GW (G₀W₀@PBE) predicts that ordered PbS₀.₅Se₀.₅ in R3̄m has a calculated min. direct gap of 0.634 eV. In the lab, PbS0.5Se0.5 (alloy, Fm-3m) shows a band gap of 0.33 eV (300 K).
GW (G₀W₀@PBE) gives BAlN2 in P3m1 a calculated min. direct gap of 6.934 eV.
PBEsol gives tetragonal O₃PbTi in P4mm (+0.8% uniaxial strain along [110]) a calculated min. direct gap of 2.070 eV.
mBJ predicts that BaO₉Sr₂Ti₃ in P3̄m1 (-0.5% biaxial strain in the (0001) plane) has a calculated min. direct gap of 2.987 eV.
HSE06@PBE gives ordered Ge₀.₃₇₅Si₀.₆₂₅ in Cm (at 2 GPa) a calculated min. direct gap of 1.055 eV.
HSE06 gives Cd₃Hg₃SeTe₅ in P3m1 a calculated min. direct gap of 0.486 eV.
HSE06@PBE predicts that Cd₂Te₃Zn in I4̄m2 (-3% uniaxial strain along [001]) has a calculated min. direct gap of 1.603 eV.
HSE06@PBE predicts that ordered AlSe₀.₇₅S₀.₂₅ in P3m1 (-1.5% biaxial strain in the (0001) plane) has a calculated min. direct gap of 3.131 eV.
PBE0@PBE predicts that ordered Cd₀.₂₅Zn₀.₇₅O in Amm2 has a calculated min. direct gap of 2.669 eV. When Cd0.25Zn0.75O (alloy, P63mc) is measured, the band gap is 2.46 eV (film, near-band-edge luminescence).
HSE06@PBE gives Al₃O₇Ta in C222₁ a calculated min. direct gap of 4.718 eV.
HSE06@PBE gives cubic K₃Sb a calculated min. direct gap of 1.813 eV. In experiments on it, the band gap is 1.4 eV (cubic, p-type photocathode).
GW (G₀W₀@PBE) gives HfO₄Sn in P3̄m1 (-2% biaxial strain in the (0001) plane) a calculated min. direct gap of 4.347 eV.
PBE gives ZrSiC2 in P63mc (-2.4% biaxial strain in the (0001) plane) a calculated min. direct gap of 0.825 eV.
mBJ gives PtS₄Se₂Sn₂ in P3m1 (at 2 GPa) a calculated min. direct gap of 1.459 eV.
PBEsol predicts that BaS₂ in C2/c (+3% biaxial strain in the (001) plane) has a calculated min. direct gap of 1.686 eV.
GW (G₀W₀@PBE) predicts that GeSi3O8 in C2 has a calculated min. direct gap of 8.167 eV.